{"formula": "potassium digermanate", "sg": "P-43m", "xc": "DFT (r2SCAN)", "volume per atom [Å³/atom]": 19.0}
{"formula": "intermetallic Li5EuPbSn", "sg": "P4/mmm", "xc": "DFT (r2SCAN)", "elastic shear modulus [GPa]": 25.3, "Young's modulus [GPa]": 60}
{"formula": "Ba3Nb2O8 (barium niobium oxide)", "sg": "C2", "lab value": "Ba3Nb2O8 (R-3m): volume = 17.29 Å³/atom (diffraction)", "xc": "DFT (r2SCAN)", "volume per atom [Å³/atom]": 17.4}
{"formula": "LaFe2Ge2", "sg": "I4/mmm", "xc": "DFT (PBE)", "maximum local magnetic moment [Bohr magnetons]": 1.29, "magnetisation μ0M [T]": 0.00, "magnitude of the spin polarization at the Fermi level [%]": 0.0, "energy advantage of parallel spin alignment over the best alternative arrangement [meV per magnetic atom]": -75}
{"formula": "NpIr2Ge2", "sg": "P4/nmm", "xc": "the free ion's multiplets", "μ_eff (free f ion, 300 K) [Bohr magnetons]": 2.9}
{"formula": "barium platinate", "sg": "Pm-3m", "xc": "vdW-DF3-opt2", "magnetic moment per atom [μ_B/atom]": 0.00}
{"formula": "BaRu2O6 (barium ruthenium oxide)", "sg": "F222", "xc": "r2SCAN+rVV10", "degree of spin polarisation of a current flowing in the best direction [%]": 0.0, "largest altermagnetic splitting between spin-up and spin-down bands [eV]": 0.00, "average AM spin splitting [eV]": 0.000, "altermagnetic (AM) stabilisation energy ΔE = min(E_non-AM) − min(EAM) [meV per magnetic atom]": -121.3}
{"formula": "Cs7Au5O2 (cesium gold oxide)", "sg": "Immm", "lab value": "volume = 35.40 Å³/atom (diffraction)", "xc": "r2SCAN+rVV10", "volume per atom [Å³/atom]": 34.1}
{"formula": "CsCuHgS2 (cesium copper mercury sulfide)", "sg": "I-4m2", "xc": "DFT (r2SCAN)", "volume per atom [Å³/atom]": 25.0}
{"formula": "HoAgSe2 (holmium silver selenide)", "sg": "P2_1/c", "xc": "DFT (r2SCAN)", "volume per atom [Å³/atom]": 22.8}
{"formula": "Cs2KAl3F12 (cesium potassium aluminum fluoride)", "sg": "R-3m", "xc": "DFT (r2SCAN)", "formation energy per atom [eV/atom]": -3.67}
{"formula": "Cs3W5S10F3", "sg": "P1", "xc": "r2SCAN+rVV10", "magnetic moment per atom [μ_B/atom]": 0.00}
{"formula": "LiBaAlSb2 (lithium barium aluminum antimonide)", "sg": "P2/m", "xc": "DFT (PBE)", "theoretical minimum direct band gap [eV]": 0.17}
{"formula": "TlLaOSe", "sg": "R-3m", "xc": "DFT (r2SCAN)", "magnetic moment per atom [μ_B/atom]": 0.00}
{"formula": "YHfSbO6", "sg": "P-1", "xc": "DFT (r2SCAN)", "volume per atom [Å³/atom]": 12.2}
{"formula": "TlCuMnTe2 (thallium copper manganese telluride)", "sg": "I-4m2", "xc": "hybrid DFT (HSE06)", "theoretical band gap [eV]": 1.07}
{"formula": "V8O9 (vanadium oxide)", "sg": "Cm", "xc": "r2SCAN+U", "maximum local magnetic moment [Bohr magnetons]": 2.13, "magnetisation μ0M [T]": 0.00, "energy advantage of parallel spin alignment over the best alternative arrangement [meV per magnetic atom]": -228}
{"formula": "LiBaPb2MgF9", "sg": "Cm", "xc": "hybrid DFT (HSE06)", "theoretical minimum direct band gap [eV]": 6.12, "ρ [g/cc]": 6.42, "decomposition energy ΔEd (compound minus competing phases) [meV atom⁻¹]": 22}
{"formula": "sodium periodate", "sg": "P3_121", "lab value": "NaIO4 (scheelite type, I41/a): density = 4.174 g/cm³ (single crystal, X-ray density, X-ray diffraction)", "xc": "DFT (PBE)", "ρ [g/cc]": 2.52, "decomposition energy ΔEd (compound minus competing phases) [meV atom⁻¹]": 148, "cohesive energy (E_coh) [eV/atom]": 3.06}
{"formula": "VW4C4N", "sg": "P3m1", "xc": "DFT (r2SCAN)", "K0 [GPa]": 387}
{"formula": "MnHfV2O8 (manganese hafnium vanadium oxide)", "sg": "I-4m2", "xc": "r2SCAN+U", "smaller of the donor d-orbital contribution to the VBM and the acceptor d-orbital contribution to the CBM [%]": 56}
{"formula": "ScCrH4", "sg": "P4/mmm", "xc": "DFT (r2SCAN)", "ρ [g/cc]": 3.59, "decomposition energy ΔEd (compound minus competing phases) [meV atom⁻¹]": 41, "cohesive energy (E_coh) [eV/atom]": 3.17, "electronic DOS g(EF) [per eV per atom]": 0.17}
{"formula": "KNaAg2(CO3)2", "sg": "Cm", "xc": "hybrid DFT (HSE06)", "theoretical minimum direct band gap [eV]": 2.97}
{"formula": "intermetallic Li2BaSn", "sg": "Pmmn", "xc": "DFT (PBE)", "formation energy per atom [eV/atom]": -0.48}
{"formula": "intermetallic MgRuSn4", "sg": "I4/mcm", "lab value": "volume = 21.21 Å³/atom (diffraction)", "xc": "DFT (PBE)", "volume per atom [Å³/atom]": 22.2}
{"formula": "RbKO (rubidium potassium oxide)", "sg": "P-43m", "xc": "DD-r2SCANH with spin-orbit coupling", "DD-r2SCANH minimum direct gap minus fundamental gap [eV]": 0.00}
{"formula": "CsTaF6", "sg": "R-3", "xc": "DFT (r2SCAN)", "formation energy per atom [eV/atom]": -3.55}
{"formula": "NaAuS2 (sodium gold sulfide)", "sg": "Pmmm", "xc": "hybrid DFT (HSE06)", "formation energy per atom [eV/atom]": -0.47}
{"formula": "Hg3Se2F2", "sg": "I2_13", "xc": "r2SCAN+D4", "volume per atom [Å³/atom]": 21.0}
{"formula": "Ag3AsCl6", "sg": "P2_1/m", "xc": "DFT (r2SCAN)", "formation energy per atom [eV/atom]": -0.70}
{"formula": "Li2SnN2", "sg": "P-3m1", "xc": "DD-RSH-CAM with spin-orbit coupling", "theoretical band gap [eV]": 3.55}
{"formula": "Li4AuCl5", "sg": "C2/m", "xc": "r2SCANh", "magnetic moment per atom [μ_B/atom]": 0.00}